crystal  space group  functional  result  experiment
AgAlP2Se6  C2  DFT-r2SCAN  refractive index nz for z-polarised light 2.215; na 3.017; refractive index for polarisation parallel to the b-axis 3.023  -
zirconium(IV) selenide (ZrSe2)  P63mc  DFT-r2SCAN  no 3.524; nc 2.400  -
K3Na2LiTeO6  Cc  DFT-r2SCAN  index of refraction (polarization at polar angle 38° from z, azimuth 180° from x) 1.654; index of refraction (polarization at polar angle 52° from z, azimuth 0° from x) 1.674; refractive index for polarisation parallel to the b-axis 1.687  -
silver(I) sulfate (Ag2SO4)  I-42m  DFT-r2SCAN  no 1.761; nc 1.779  Ag2SO4 (Fddd): refractive index = 1.758
bulk Janus 3R-molybdenum sulfoselenide  -  DFT-r2SCAN  no 3.955; nc 2.551  -
W2MoSe6  P-6m2  DFT-r2SCAN  no 3.803; nc 2.368  -
ZnInAlSe4  I-4  DFT-r2SCAN  no 2.498; nc 2.493  -
Li3VO4·8H2O  P1  DFT-r2SCAN  index of refraction (polarization at polar angle 5° from z, azimuth −57° from x) 1.532; index of refraction (polarization at polar angle 86° from z, azimuth 164° from x) 1.541; index of refraction (polarization at polar angle 87° from z, azimuth 74° from x) 1.550  -
SrCaZnSbAs  Cmc21  DFT-r2SCAN  na 3.179; refractive index for polarisation parallel to the b-axis 3.096; nc 3.069  -
KSmP2S6  P21  DFT-r2SCAN  index of refraction (polarization at polar angle 6° from z, azimuth 180° from x) 2.112; refractive index for polarisation parallel to the b-axis 2.187; index of refraction (polarization at polar angle 84° from z, azimuth 0° from x) 2.204  -
strontium monoaluminate (SrAl2O4)  P21  DFT-r2SCAN  index of refraction (polarization at polar angle 21° from z, azimuth 180° from x) 1.654; refractive index for polarisation parallel to the b-axis 1.660; index of refraction (polarization at polar angle 69° from z, azimuth 0° from x) 1.664  refractive index = 1.649 (at 589 nm, least principal value)
Ag2CuTaTe4  P-42m  DFT-r2SCAN  no 2.673; nc 2.818  -
barium trisulfide (BaS3)  P-421m  DFT-r2SCAN  no 2.417; nc 2.267  -
YGaS3  Ama2  DFT-r2SCAN  na 2.338; refractive index for polarisation parallel to the b-axis 2.038; nc 2.332  -
tungsten disulphide (WS2)  P-6m2  DFT-r2SCAN  no 3.583; nc 2.191  WS2 (P63/mmc): refractive index = 3.75 (at 1550 nm, in the basal plane, spectroscopic ellipsometry); WS2 (layered, uniaxial, P63/mmc): refractive index = 2.44 (at 1550 nm, along c, spectroscopic ellipsometry)
Nb2Si2O8(SO4)  Cc  DFT-r2SCAN  index of refraction (polarization at polar angle 12° from z, azimuth 0° from x) 1.756; refractive index for polarisation parallel to the b-axis 1.791; index of refraction (polarization at polar angle 78° from z, azimuth 180° from x) 1.795  -